DSH run on KTaF₆ (potassium hexafluorotantalate(V)) in #148 finished: calculated min. direct gap = 13.98 eV
HSE12 run on Sn3GeS2Se6 in P3m1, +2.4% uniaxial strain along [1-100] finished: calculated min. direct gap = 1.269 eV
DD-RSH-CAM run on B₃P₂Sb in #44, uniaxial [100] strain of +3.6% finished: calculated min. direct gap = 1.403 eV
HSE06+D3(BJ) run on Ga₆Se₅S in #156, external pressure of 3 GPa finished: calculated min. direct gap = 1.909 eV
DFT-r2SCAN run on GaPO₄ (gallium(III) phosphate) in #216 finished: calculated min. direct gap = 5.239 eV; vs measured: GaPO4 (P3121): band gap = 7.1 eV
GW (G0W0@r²SCAN) run on SrPdTe in #216, in the CaPdTe lattice finished: calculated min. direct gap = 1.163 eV
optPBE-vdW run on Bi2STeCl2 in P3m1 finished: calculated min. direct gap = 1.022 eV
DFT-HSE06 run on CdZnS₂ in #160, uniaxial ε_[0001] = -2.4%, ε⊥ = 0 finished: calculated min. direct gap = 2.563 eV
SCAN run on hexagonal boron nitride, +1.2% [112̄0]/[0001] shear strain finished: calculated min. direct gap = 5.162 eV; vs measured: BN (hexagonal (h-BN), P63/mmc): smallest direct gap = 6.45 eV (film, doped, 300 K, photocurrent excitation spectroscopy)
vdW-DF-C09 run on GaAl₂P₂Sb in #44 finished: calculated min. direct gap = 0.756 eV
evGW@r²SCAN run on InGa₆As₇ in #119 finished: calculated min. direct gap = 1.271 eV
r²SCAN+rVV10+SOC run on Pb₄SnSe₃Te₂ in #160 (remark: doubtful: the cells may differ in a second way, such as a distortion that only some of them made, so their differences needn't come from the stated change) finished: calculated min. direct gap = 0.189 eV